When MoPt2Ag (P4/mmm) is calculated with r²SCAN, the V/N is 15.7 Å3/atom.

We ran SOGGA on ordered NbAs0.25P0.75 (Cm) and found that its formation energy per atom is -1.04 eV atom⁻¹.

When Mn5Pt (Cmmm) is calculated with PBEsol+DMFT, the max. long-lived d moment (PM state) is 1.793 Bohr magnetons, the largest unscreened (instantaneous) d-shell local moment is 2.646 Bohr magnetons and the quasiparticle mass enhancement is 3.274.

When MgZn4S3Te2 (I-4m2) is calculated with PBEsol, the Debye temperature derived from elastic moduli is 256.3 K.

When Heusler ScPd2In (Fm-3m) is calculated with WC, the mean density of states in a window of roughly ±0.2 eV centred on EF is 0.500 states/eV per atom and the average electron speed at the Fermi level is 6.357 10⁵ m/s.

We ran rVV10 on Fe2Ga2S5 (P-3m1) (remark: not the ground state) and found that its formation energy per atom is -0.52 eV atom⁻¹.

We ran HSE06 on LiInSe2 (P-4m2) and found that its calculated energy band gap is 2.20 eV. When LiInSe2 (Pna21) is measured, the band gap is 2.83 eV (300 K, UV-vis-NIR transmission).

When AlIn3Se4 (Pm-3m) (on the lattice of AlIn3Te4) is calculated with PET-OMat-S (machine-learned potential), the lowest optical phonon frequency at Γ (imaginary shown as negative) is -133.5 cm⁻¹.